Simulation summary

When Mg0.5Zn0.5O (alloy) is measured, the band gap is 4.5 eV (film, metastable solid solution). HSE06@PBE gives ordered Mg0.5Zn0.5O [P3m1, trigonal] (P3m1 chemical order, 50% hetero-pairs) a computed band gap of 3.59 eV. PBE gives ordered Hf0.25Zr0.75O2 [Pmm2, orthorhombic] (ε_biax = +0.8% in the (100) plane) a computed band gap of 4.19 eV. In experiments on Ga0.5Al1.5O3 (alloy, R-3c), the band gap is 7.88 eV (film, XPS energy-loss onset). PBE0@PBE predicts that ordered Ga0.5Al1.5O3 [R3, rhombohedral] (-2% uniaxial strain parallel to [0001]) has a computed band gap of 7.03 eV. GFN1-xTB (tight binding) gives ordered Ge0.125Si0.875 [R3m, rhombohedral] a computed band gap of 0.48 eV.